{"compound": "trigonal CaCuAlSb2(11-20) slab", "space_group": "P3m1", "system": "film thickness 4.4 Å", "method": "DFT-PBEsol", "CBM depth below vacuum [eV]": 3.36}
{"compound": "Ti4InC2Sb", "space_group": "P-6m2", "system": "(11-20) surface, 4.8 Å film", "method": "DFT-PBE", "N(E) within ~0.2 eV of EF [states/eV per atom]": 0.706}
{"compound": "triclinic InGaAl2Se6", "space_group": "P1", "system": "V_Se^{0} center (site 5 of 6), 30-atom simulation cell", "method": "DFT-HSE06", "theoretical width of the largest electronic gap close to EF [eV]": 1.686, "theoretical energy gap between occupied and unoccupied states [eV]": 1.686}
{"compound": "orthorhombic TaNbN2", "space_group": "Pmm2", "system": "V_Ta^{0} center, 32-atom simulation cell", "method": "revPBE", "N(E) within ~0.4 eV of EF [states/eV per atom]": 0.229}
{"compound": "Mo2SeTe3", "space_group": "Pmm2", "system": "Bi substituting for Mo (site 1 of 4), 25% Bi", "method": "rev-vdW-DF2", "a-axis lattice constant [Å]": 3.527, "cell length b [Å]": 14.02, "unit cell dimension c [Å]": 6.458, "average distance from the dopant site to its 6 nearest neighbors [Å]": 3.004, "relative change in volume per atom [%]": 9.985}
{"compound": "rhombohedral Ga3Al2P5(11-20) slab", "space_group": "R3m", "system": "film thickness 7.8 Å", "method": "DFT-HSE06", "theoretical minimum direct band gap [eV]": 2.413}
{"compound": "rhombohedral barium titanate", "system": "N_O center, x_N = 16.7%", "method": "DFT-PBEsol", "a-axis lattice constant [Å]": 5.680, "unit cell dimension c [Å]": 6.957, "mean nearest-neighbor distance dNN of the dopant site [Å]": 2.039, "relative change in volume per atom [%]": 1.073}
{"compound": "TiWAl6", "space_group": "P4/mmm", "system": "neutral W vacancy, 32-atom cell, from the pure elements", "method": "revPBE", "remark": "doubtful: it includes the strain energy of another functional's geometry", "ΔEf [eV]": 0.44}
{"compound": "rhombohedral TiSi4C5", "space_group": "R3m", "method": "DFT-PBEsol", "a-axis lattice constant [Å]": 3.113, "unit cell dimension c [Å]": 38.74}
{"compound": "Hf5CN4", "space_group": "R-3m", "system": "neutral Hf vacancy (site 3 of 3), 30-atom cell", "method": "PW91", "N(E) within ~0.4 eV of EF [states/eV per atom]": 0.232}
{"compound": "orthorhombic tungsten diphosphide (WP2)", "space_group": "Cmc2_1", "system": "(010) slab, film thickness 11.1 Å", "method": "revPBE", "N(E) within ~0.2 eV of EF [states/eV per atom]": 0.362}
{"compound": "Cu5SbAsO10", "space_group": "P1", "method": "DFT-r2SCAN", "maximum spin magnetic moment on a single atom [μB]": 0.688}
{"compound": "GaS", "system": "Te substituting for S in a sheet, 1 in 18", "method": "DFT (LDA)", "remark": "doubtful", "ionization potential (IP) [eV]": 6.14}
{"compound": "Ta3W2C5", "space_group": "Immm", "method": "PW91", "N(E) within ~0.4 eV of EF [states/eV per atom]": 0.400}
{"compound": "ScTe", "space_group": "P63/mmc", "system": "neutral Te vacancy (site 2 of 2), 32-atom cell", "method": "DFT-r2SCAN", "mean outward displacement of first-shell atoms from the defect site [Å]": -0.255, "maximum host-atom displacement Δr_max [Å]": 0.258}
{"compound": "Hf2Ti3CN4", "space_group": "R3m", "system": "neutral N-on-C antisite, 40-atom cell, from the pure elements", "method": "DFT-r2SCAN", "ΔEf [eV]": -1.81}
{"compound": "monoclinic MgZnI4", "space_group": "P2/m", "system": "atomically thin sheet, layer count 1", "method": "r²SCAN+rVV10", "theoretical band-gap energy [eV]": 2.51}
{"compound": "monoclinic Hf2GeSi3N8", "space_group": "Cm", "method": "PET-MAD-S 1.6 (machine-learned potential)", "frequency of the highest optical mode at Γ in the computed cell [cm-1]": 958.2}
{"compound": "orthorhombic chromium trioxide (CrO3)", "space_group": "Ama2", "system": "P_O center (site 3 of 3), doped with 16.7% phosphorus and biaxially strained by -1.2% in the (001) plane", "method": "rVV10", "net magnetic moment of the simulation cell (spin only) [μB]": 5}
{"compound": "rhombohedral PbSb2Te4", "space_group": "R-3m", "system": "Br_Te center (3-fold site), 1/16 substitution", "method": "rev-vdW-DF2", "ΔE_sub [eV]": -0.25}
{"compound": "hexagonal LaY", "space_group": "P6_3/mmc", "method": "DFT-PBEsol", "N(E) within ~0.2 eV of EF [states/eV per atom]": 1.398, "mean magnitude of the group velocity on the Fermi surface [10⁵ m/s]": 2.840}
{"compound": "trigonal Mo2SSe3", "space_group": "P3m1", "system": "at a (0001) biaxial strain of -1%", "method": "PBE+D3(BJ)", "theoretical width of the largest electronic gap close to EF [eV]": 0.693, "theoretical energy gap between occupied and unoccupied states [eV]": 0.693}
{"compound": "GaAlO3", "space_group": "R3c", "system": "(11-20) surface, 9.8 Å film", "method": "HSE06@PBE", "theoretical minimum direct band gap [eV]": 3.994, "lab value": "GaAlO3 (alloy, R-3c): band gap 6.45 eV (film, XPS energy-loss onset)"}
{"compound": "trigonal Nb4S5Se3", "space_group": "P3m1", "system": "Cl_S center (site 4 of 5), x_Cl = 20%", "method": "PBE+SOC", "remark": "doubtful: the average over energy may be far from the value at the Fermi level itself, and can even change the other way", "N(E) within ~0.4 eV of EF [states/eV per atom]": 0.539}